* Sr8Ca15TiSb16 (Cm): HSEsol maximum on-site magnetic moment 1.61 μB, μ_0M_s 0.02 T
* NaCl-type barium sulfide(100): the study of adsorption in HSE06 (starting from r²SCAN+rVV10's structures) HSE06 adsorption energy of H 1.78 eV
* Ag3AuCd(11-3) (P21/m): r²SCAN electron work function 4.37 eV
* bcc cobalt: r²SCAN maximum on-site magnetic moment 2.03 μB, μ_0M_s 2.04 T, Fermi-level spin polarization magnitude 72 %, min(E_non-FM) − EFM 324 meV per magnetic atom; vs measured: Co (Im-3m): ordered moment 1.7 μB (film, for Co); Co (bcc, Im-3m): saturation magnetisation 0.901 T (1.1 nm film on GaAs(001))
* Cu2CdSnTe3S (Cm): HSE computed E_gap 0.73 eV
* K3In2Te4 (Pnnm): r²SCAN G-modulus 9 GPa, E-modulus 24 GPa
* Y4TiN5 (I4): r²SCANh magnetic moment per atom 0.00 μB/atom
* LiAlS2 (I-42d): HSE formation energy -1.43 eV atom⁻¹
* Bi3SbTe6 (R3m): HSE06 with spin-orbit coupling minimum direct gap minus fundamental gap from HSE06 with spin-orbit coupling 0.12 eV, SOC-induced band gap narrowing (HSE06) 0.68 eV
* LiPd7As2 (I4/mmm): GGA-PBEsol compression modulus 150 GPa
* lanthanum rhodate (LaRhO3) (Cmcm): r²SCAN elongation of the equilibrium morphology 1.34, Wulff shape flatness 1.03, dominant facet family's share of the equilibrium crystal shape (ECS) area 42 %, Wulff-averaged surface energy 1.36 J/m², E_f of a 5 nm nanoparticle -2.186 eV atom⁻¹, equilibrium morphology sphericity 0.91
* C36 TaCo2 (P63/mmc): r²SCAN (remark: the magnetic order is undecided) maximum on-site magnetic moment 1.63 μB, μ_0M_s 0.98 T, Fermi-level spin polarization magnitude 19 %, min(E_non-FM) − EFM 3 meV per magnetic atom